monoclinic RbAsI$_{4}$O$_{12}$ [C2] by DFT-r2SCAN => computed lowest direct band-gap energy E$_{dir}$ 3.415 eV
WMo$_{2}$S$_{6}$, 2D form, under an in-plane biaxial strain of +4.5% by GW (G₀W₀@r2SCAN) => computed lowest direct band-gap energy E$_{dir}$ 1.629 eV
tetragonal V$_{4}$CrSe$_{4}$ [I4/m] by BLYP => computed lowest direct band-gap energy E$_{dir}$ 0.466 eV
half-Heusler titanium cobalt antimonide [F-43m] by PBE0 => computed lowest direct band-gap energy E$_{dir}$ 3.271 eV
orthorhombic CaPb$_{2}$Ti$_{3}$O$_{9}$ [Cmmm], under 4.5 GPa by DFT-HSE06 => computed lowest direct band-gap energy E$_{dir}$ 3.059 eV
rhombohedral CaBi$_{2}$TiO$_{6}$ [R3], under 4 GPa by DFT-HSE06 => computed lowest direct band-gap energy E$_{dir}$ 4.166 eV, hole effective mass (harmonic mean over directions) 1.930 m₀
tetragonal Pb$_{4}$SnS$_{4}$Te [I4mm], [100] axis strained by +1%, remaining dimensions unchanged by DFT-HSE06 => computed lowest direct band-gap energy E$_{dir}$ 0.946 eV
Sn2Ge3O8 [C2/m] by DD-RSH-CAM => computed lowest direct band-gap energy E$_{dir}$ 5.617 eV
Ba2Sr4N3H3 [C2/m], +1% biaxial strain in the (010) plane by DFT-HSE06 => computed lowest direct band-gap energy E$_{dir}$ 2.605 eV, elastic strain energy 0.996 meV atom⁻¹, ⟨σ$_{∥}$⟩ (tension positive) 0.761 GPa
monoclinic InPO [C2/m] by evGW0@r2SCAN => computed lowest direct band-gap energy E$_{dir}$ 2.199 eV
tetragonal PtS (platinum(II) sulfide) [P4$_{2}$/mmc] by M06-SX => computed lowest direct band-gap energy E$_{dir}$ 2.337 eV [measured: optical gap 0.8 eV (298 K)]
tetragonal LaBi$_{2}$O$_{4}$Cl [P4/mmm], (001) biaxial strain, ε = +0.5% by vdW-DF-C09 => computed lowest direct band-gap energy E$_{dir}$ 1.399 eV [measured: unstrained LaBi2O4Cl (P21/c): band gap 2.79 eV (powder, optical absorption edge)]
triclinic C$_{3}$H$_{3}$N$_{7}$O$_{3}$ [P-1] by HSE06+D3(BJ) => computed lowest direct band-gap energy E$_{dir}$ 4.333 eV, hole effective mass (harmonic mean over directions) 3.713 m₀
tetragonal K$_{3}$AlF$_{6}$ (potassium hexafluoroaluminate) [I4/m] by M06-SX => computed lowest direct band-gap energy E$_{dir}$ 9.249 eV
chalcopyrite-type zinc germanium phosphide, +3% axial strain in the [110] direction by r2SCAN0 => computed lowest direct band-gap energy E$_{dir}$ 2.567 eV [measured: unstrained ZnGeP2 (I-42d): smallest direct gap 2.39 eV (300 K, reflectance spectra)]
monoclinic C$_{14}$H$_{8}$S$_{6}$ [P2$_{1}$/c], under 3 GPa by DD-RSH-CAM => computed lowest direct band-gap energy E$_{dir}$ 2.450 eV
orthorhombic La$_{3}$NbO$_{7}$ [Cmcm] by MN15 => computed lowest direct band-gap energy E$_{dir}$ 6.415 eV
monoclinic RbIn$_{2}$GaI$_{4}$ [P2/m] by MN15 => computed lowest direct band-gap energy E$_{dir}$ 3.253 eV
hexagonal SrLiAs [P6$_{3}$/mmc] by DFT (LDA) => computed lowest direct band-gap energy E$_{dir}$ 1.147 eV
triclinic ordered CuIn$_{0.5}$Al$_{0.5}$SSe [P1] by DFT-HSE06 => computed lowest direct band-gap energy E$_{dir}$ 1.797 eV, hole effective mass (harmonic mean over directions) 0.490 m₀
orthorhombic Ti$_{3}$Pt$_{3}$Ge$_{2}$Si [Imm2], (001) biaxial strain, ε = -0.8% by DFT-PBEsol => computed lowest direct band-gap energy E$_{dir}$ 1.050 eV
cation-ordered rock-salt lithium orthoniobate by GW (G₀W₀@r2SCAN) => computed lowest direct band-gap energy E$_{dir}$ 6.334 eV, median energy of optical transitions 11.08 eV
rhombohedral ZnAl$_{2}$Se$_{4}$ (zinc aluminum selenide) [R-3m] by HSE06+D3(BJ) => computed lowest direct band-gap energy E$_{dir}$ 2.136 eV [measured: ZnAl2Se4 (I-4): band gap 3.52 eV (13 K, optical energy gap)]
tetragonal Al$_{3}$Sc$_{2}$In$_{2}$N$_{7}$ [I4/mmm], (001) biaxial strain, ε = +0.75% by DFT-HSE06 => computed lowest direct band-gap energy E$_{dir}$ 1.899 eV
monoclinic Hf$_{2}$Te$_{3}$OCl$_{4}$ [Cm] by evGW0@r2SCAN => computed lowest direct band-gap energy E$_{dir}$ 2.496 eV
tetragonal ordered PbMgS$_{0.5}$Se$_{1.5}$ [P4mm] by GLLB-SC => computed lowest direct band-gap energy E$_{dir}$ 1.984 eV
trigonal SnPtSSe$_{3}$ [P3m1], [0001]–[11-20] shear strain: +2.25% by r2SCAN+rVV10 => computed lowest direct band-gap energy E$_{dir}$ 1.260 eV
PbMg2ZnTe4 [Pmm2] by DD-PBE0 => computed lowest direct band-gap energy E$_{dir}$ 2.406 eV
tetragonal K$_{2}$SiBr$_{6}$ [I4/m] by HSEsol => computed lowest direct band-gap energy E$_{dir}$ 2.934 eV, median energy of optical transitions 9.385 eV
triclinic C$_{18}$H$_{10}$Cl$_{2}$O$_{2}$S$_{2}$ [P-1] by HISS => computed lowest direct band-gap energy E$_{dir}$ 2.273 eV [measured: optical gap 2.08 eV (295 K, optical spectroscopy)]
rhombohedral Ti$_{3}$PtS$_{8}$ [R-3m], (0001) biaxial strain, ε = +1.5% by GW (G₀W₀@HSE06) => computed lowest direct band-gap energy E$_{dir}$ 1.170 eV
rhombohedral Sc$_{2}$Y$_{2}$GaN$_{5}$ [R-3m] by DFT (LDA) => computed lowest direct band-gap energy E$_{dir}$ 1.004 eV